formula  symmetry  system  method  remark  result  experiment
half-Heusler titanium cobalt antimonide  -  at 2 GPa  r²SCAN+rVV10  -  harmonic average of the effective mass of holes over crystal directions 0.711 m₀  TiCoSb (half-Heusler C1b, F-43m) at ambient pressure: hole mass 0.59 m_e (single crystal, light holes, ARPES)
ruthenium disulfide  Pnnm, #58  -  GGA-PBEsol  -  atomic volume 15.0 Å³ per atom  RuS2 (Pa-3): volume 14.72 Å³/atom (diffraction)
AlInCo4Ru2  R-3m, #166  at the lattice parameters of Fe2Co4InAl  WC  -  density of electronic states g(E) within roughly 0.2 eV on either side of the Fermi level 0.807 states/eV per atom; spin polarisation near the Fermi level -31.48 %; largest single-site spin moment (m_max) 1.470 Bohr magnetons  -
Fe2Co2PdPtMnNi  R3m  at 12 GPa  GGA-PBE  -  atomic volume 11.8 Å³ per atom  -
ZrHf3S8  P-4m2, #115  -  GGA-PBE  -  E_f -1.31 eV atom⁻¹  -
BiBaS2F  P4/nmm, #129  -  PBE+D3(BJ)  doubtful  mean electronic dielectric constant ε_∞ 11.20; zero-frequency electronic refractive index (directional average) 3.346  -
SnNbSr2O6  P4/mmm, #123  -  SevenNet-l3i5 (machine-learned potential)  -  atomic volume 13.9 Å³ per atom  -
NbLiSe3  C2, #5  -  GGA-PBE  -  density of electronic states g(E) within roughly 0.4 eV on either side of the Fermi level 0.368 states/eV per atom; total-energy difference E − E(ordered C2/m) 39.95 meV per atom  -
aluminum selenide  R3, #146  (0001) biaxial strain, ε = +2.25%  PBE0@PBE  -  computed smallest direct gap 2.538 eV  unstrained Al2Se3 (wurtzite, P63mc): band gap 3.1 eV (298 K)
Cu6Ir3Pt  P-6m2  +2.4% biaxial strain in the (0001) plane, other dimensions held  PET-OMAD-S (machine-learned potential)  -  elastic strain energy 23.54 meV per atom; mean in-plane normal stress in the tension-positive convention 11.28 GPa  -
Pt4GeSi3  Pm  -1.2% biaxial strain in the (100) plane  GGA-PBE  -  first-shell Pt bond distance (max.) 3.086 Å; strain perpendicular to the (100) plane 1.368 %  -
SnAuMgLi  F-43m, #216  -  GGA-PBEsol  -  lattice constant a 6.600 Å; density ρ 8.016 g/cm³; avg. NN distance r_NN 2.858 Å  a = 6.465 Å (diffraction)